[LDA] TiTe₂ in P6₃mc, sheet, N = 3 layers: E_vac − EF = 5.1 eV; vs experimental value: TiTe2 (1T-CdI2 type, P-3m1): work function 5.5 eV ((001) face, very-low-energy electron diffraction)
[TM] SrMgPtGa₂(100) in Imm2, t_film = 4.4 Å: E_vac − EF = 2.8 eV
[r2SCAN+SOC] NdSbTe(001) in P4/nmm, t_film = 9.2 Å: E_vac − EF = 5.2 eV
[HSE06] Ir₈Cu(100) in I4/mmm, t_film = 12.1 Å: E_vac − EF = 4.7 eV
[optB88-vdW] Ni5AsTe2 in I4/mmm, sheet, 1 layer: E_vac − EF = 4.2 eV
[HSE03] ScAgGa, (100) film, ~9 Å slab cut parallel to {11-20} of the hexagonal parent structure, with Au occupying the outermost Ag sites: E_vac − EF = 4.5 eV
[PBEsol+SOC] MgTaGe, (001) film, ~14 Å thick, indexed on the ordered crystal's axes: E_vac − EF = 4.0 eV
[HSE06] WPt₃Ni, (010) film, roughly 14 angstroms thick, using the ordered phase's crystallographic axes, outermost platinum atoms replaced by palladium: E_vac − EF = 4.7 eV
[OFR2] Hf3Zr2Ti2N7 in C2/m, (001) surface, 13.9 Å film: E_vac − EF = 2.5 eV
[SCAN+rVV10] Ni₃Ge(100) in I4/mmm, t_film = 9.0 Å: E_vac − EF = 4.9 eV
[PBEsol] Sc5CuZn4 in P4/mmm, (110) surface, 9.3 Å film: E_vac − EF = 3.8 eV
[HISS+SOC] MgIrZn₂(100) in I4/mmm, t_film = 5.7 Å: E_vac − EF = 4.4 eV
[r2SCAN] IrRh2Al3 in P4/mmm, (110) surface, 8.4 Å film: E_vac − EF = 5.0 eV
[PBEsol] Hf₃N(11-20) in P6₃22, t_film = 8.3 Å: E_vac − EF = 3.4 eV
[HSE06] ordered Ba₀.₅Ca₀.₅F(10-10) in R-3m, t_film = 11.3 Å: E_vac − EF = 2.4 eV
[PBEsol] TiTe(100) in Pnma, t_film = 10.1 Å: E_vac − EF = 4.6 eV
[TM] NbPdGa(110) in I4mm, t_film = 12.3 Å: E_vac − EF = 4.3 eV
[BLYP] NbRuNiAl(110) in F-43m, t_film = 10.7 Å: E_vac − EF = 3.7 eV
[LDA] YAlSi in I41md, (110) surface, 7.2 Å film: E_vac − EF = 4.1 eV
[LDA] Ba₆CaMg(100) in I4/mmm, t_film = 15.9 Å: E_vac − EF = 1.0 eV
[PBEsol] La2Pd2Sn in P4/mbm, (100) surface, 3.9 Å film: E_vac − EF = 2.7 eV
[r2SCAN+SOC] ZrTa₂Ir₂Ga₂(10-11) in R-3m, t_film = 7.4 Å: E_vac − EF = 4.7 eV
[r2SCAN] Ca2FeMoO6 in P21/c, (010) surface, 11.0 Å film: E_vac − EF = 4.2 eV
[r2SCAN] La3NiSn in P63/mmc, (10-10) surface, 12.8 Å film: E_vac − EF = 3.0 eV